Computed values

crystal, symmetry, system, functional, remark, result, expt.
Mg3NiO4, Pm-3m, -, PBEsol, not the ground state, mass density 4.474 g/cm3; average nearest-neighbor distance 2.086 angstrom; lattice constant a 4.172 angstrom; mean distance d_avg of the 6 nearest atoms from the Ni site 2.086 angstrom, -
C2GeSi, "C2/m, #12", -, PBE, -, mass density 4.553 g/cm3; average nearest-neighbor distance 1.791 angstrom; lattice constant a 9.341 angstrom; b-axis lattice constant 2.790 angstrom; length of lattice vector c 7.005 angstrom; interaxial angle β in the conventional cell 94.65 degrees, -
one-dimensional long-period superstructure PdCu3, "P4/mmm, #123", at 4.5 GPa, PET-OMat-S (machine-learned potential), -, V/N 12.4 Å3/atom, PdCu3 (P4mm) at ambient pressure: volume = 12.61 Å³/atom (diffraction)
TaSnS2Se2, -, sheet, PBE, -, electronic DOS in a window of about ±0.2 eV centered on the Fermi energy 0.413 states/eV per atom, -
HfSSe, P3m1, -3.6% biaxial strain in the (0001) plane, MACE-MPA-0+D3(BJ) (machine-learned potential), -, "E_strain 30.27 meV per atom; average in-plane normal stress (+ tensile, − compressive) -6.295 GPa", -
rock salt ZrN, -, -, PBEsol, -, electronic DOS in a window of about ±0.2 eV centered on the Fermi energy 0.329 states/eV per atom; average Fermi velocity 10.30 10⁵ m/s; Hill-averaged shear modulus G_H 159.9 GPa; modulus of elasticity (Hill average) 400.7 GPa; elastic stiffness constant C11 589.2 GPa; elastic stiffness constant C12 110.4 GPa, "shear modulus = 160 GPa, Young's modulus = 510 GPa (fcc), C11 = 471 GPa (295 K, neutron scattering), C12 = 88 GPa (rock salt)"
Mo2WN3, "P-6m2, #187", -, PBEsol, -, mass density 11.61 g/cm3; average nearest-neighbor distance 2.152 angstrom; lattice constant a 2.845 angstrom; length of lattice vector c 8.526 angstrom; mean distance d_avg of the 6 nearest atoms from the W site 2.141 angstrom, -
KSbS2, "R-3m, #166", -, PBE, -, Hill-averaged shear modulus G_H 23.98 GPa; modulus of elasticity (Hill average) 59.96 GPa; elastic stiffness constant C11 77.67 GPa; elastic stiffness constant C12 20.58 GPa; elastic stiffness constant C13 24.41 GPa, -
ZrTiGe2, "P-6m2, #187", -, PET-OMAD-S (machine-learned potential), -, compression modulus 119 GPa, -
ZrPtS2Se2, "P-3m1, #164", -, PBE+D3(BJ), -, V/N 21.0 Å3/atom, -
BiSbS2I2, "Pmn2_1, #31", +0.5% uniaxial deformation along [100], SevenNet-0+D3(BJ) (machine-learned potential), -, V/N 29.5 Å3/atom, -
AuGaTe2, "P4/nmm, #129", -, PBEsol, doubtful, electronic DOS in a window of about ±0.2 eV centered on the Fermi energy 0.372 states/eV per atom, -
β-GaSe, -, at 0.5 GPa, PBE+D3(BJ), -, electron band mass 0.11 m_0, "GaSe (hexagonal, P63/mmc) at ambient pressure: electron mass = 1.6 m_e (along c)"
Nb3Sb, Pm-3n, -1.2% biaxial strain in the (001) plane, AM05, -, theoretical energy band gap 0.00 eV, "unstrained Nb3Sb (Pm-3n): band gap = 0 eV (a metal, no gap)"
IrCoSi4, "R-3m, #166", at 1.5 GPa, LDA, -, electronic DOS in a window of about ±0.2 eV centered on the Fermi energy 0.344 states/eV per atom, -
Ga2SeS, -, sheet, PBE0@PBE, doubtful, ionization potential (IP) 7.00 eV, -
wurtzite AlN, -, -2.4% uniaxial deformation along [11-20], PBE, -, "orientationally averaged electronic relative permittivity ε_r,∞ 4.510", unstrained AlN (P63mc): electronic permittivity = 4.6
chalcopyrite LiGaTe2, -, -, mBJ, -, theoretical energy band gap 2.38 eV, "band gap = 2.41 eV (chalcopyrite, single crystal, 298 K)"
WNi, P4/mmm, -, r2SCAN, -, V/N 13.1 Å3/atom, -
CsCuBr3, "P6_3/mmc, #194", -, PBEsol, -, highest spin magnetic moment among all atomic sites 0.284 Bohr magnetons, -
Pt3PdGe2Si2, Pm, -, PET-OMAD-S (machine-learned potential), -, compression modulus 166 GPa, -
Li2ZrSO6, "R3, #146", -, LDA, -, theoretical energy band gap 2.90 eV, -
ZrRuN2, "R-3m, #166", "(0001) biaxial strain, ε_∥ = +2%, ε_⊥ = 0", PET-OMAD-S+D3(BJ) (machine-learned potential), -, lowest optical phonon frequency at Γ (imaginary shown as negative) 126.9 cm-1, -
MgZn2O3, "Cm, #8", under biaxial strain of -1.6% in the (001) plane, PET-OMat-S (machine-learned potential), -, "E_strain 4.003 meV per atom; average in-plane normal stress (+ tensile, − compressive) -3.305 GPa", -